First-principles data

vdW-DF2 predicts that L12 SnPd3 [Pm-3m] has a ΔHf of -0.3 eV/atom.
PET-OMat (a learned potential that was trained on PBE), at its own relaxed structure and not DFT's gives RhSn2 [I4/mcm] a ΔHf of -0.4 eV/atom.
r2SCAN gives SrCrO4 [P21/c] a ΔHf of -2.6 eV/atom. Measurements on it find a formation enthalpy of -1435 kJ/mol (monoclinic).
optB86b-vdW predicts that cubic Laves phase Rh2Sm has a ΔHf of -0.7 eV/atom. As measured, Rh2Sm (Fd-3m) has a formation enthalpy of -197 kJ/mol (by direct synthesis calorimetry).
r²SCAN+rVV10 gives CeIn3 [Pm-3m] a ΔHf of -0.5 eV/atom. Experimentally, CeIn3 (Pm-3m) has a formation enthalpy of -47.88 kcal/mol, or -0.5191 eV/atom (AuCu3 type, 298 K, DTA).
RPBE predicts that rhombohedral B4C [R-3m] has a ΔHf of 0.0 eV/atom. Experiment gives B4C (R-3m) a formation enthalpy of -72 kJ/mol (rhombohedral, 298 K).
r²SCAN+D3 predicts that orthorhombic CrB has a ΔHf of -0.5 eV/atom. As measured, it has a formation enthalpy of -78.9 kJ/mol (orthorhombic, 298 K).
r²SCAN+D4 gives monoclinic NbSe3 [P2_1/m] a ΔHf of -0.8 eV/atom.
HSE06 gives monoclinic NiP2 a ΔHf of -0.5 eV/atom. Experimentally, it has a formation enthalpy of -0.578 eV/atom (298 K).
revTPSS predicts that tetragonal Au2Y [I4/mmm] has a ΔHf of -0.8 eV/atom. In experiments on it, the formation enthalpy is -253.8 kJ/mol (high-temperature direct synthesis calorimetry).
RPA gives D019 Al3Y (on the r2SCAN structure) a ΔHf of -0.5 eV/atom. Measurements on it find a formation enthalpy of -186 kJ/mol, or -0.481 eV per atom (give or take 0.019, at 298 K, by high-temperature Calvet calorimetry).
PBE predicts that SiS2-type BeCl2 has a ΔHf of -1.5 eV/atom. When BeCl2 (Ibam) is measured, the formation enthalpy is -490.8 kJ/mol (orthorhombic, 298 K).
r²SCAN0 predicts that orthorhombic MgTe2O5 [Pbcn] has a ΔHf of -1.6 eV/atom.
r²SCAN+D3 gives SmAlO3 [Pnma] a ΔHf of -3.7 eV/atom. As measured, it has a formation enthalpy of -1790 kJ/mol (perovskite, 298 K).
r²SCAN+rVV10, corrected for spin-orbit coupling predicts that L10 PtMn has a ΔHf of -0.7 eV/atom.
AM05 predicts that monoclinic GaTe [C2/m] (remark: it relaxed far from the starting structure) has a ΔHf of -0.3 eV/atom. In experiments on GaTe (C2/m), the formation enthalpy is -0.40421 eV/atom (298 K, calorimetry).
PBE+D3 gives skutterudite CoAs3 a ΔHf of -0.3 eV/atom.
OFR2 gives LuIr2 [Fd-3m] a ΔHf of -0.8 eV/atom.
r2SCAN predicts that cubic Ti2SrBaO6 [Fm-3m] has a ΔHf of -3.4 eV/atom.
BEEF-vdW predicts that orthorhombic GaSm4SbS9 [Aea2] has a ΔHf of -1.6 eV/atom.
LDA gives hexagonal Sn3Y5 [P6_3/mcm] a ΔHf of -0.8 eV/atom. Measurements on Sn3Y5 (P63/mcm) find a formation enthalpy of -582.4 kJ/mol (calorimetry).
BLYP predicts that La4Cu6MnS10 [P-1] has a ΔHf of -1.2 eV/atom.
vdW-DF-cx predicts that chlorargyrite (AgCl) has a ΔHf of -0.5 eV/atom. Experimentally, AgCl (Fm-3m) has a formation enthalpy of -127.1 kJ/mol, or -0.6587 eV/atom (298 K).
r²SCAN+D3 gives fergusonite LaNbO4 [C2/c] a ΔHf of -3.4 eV/atom.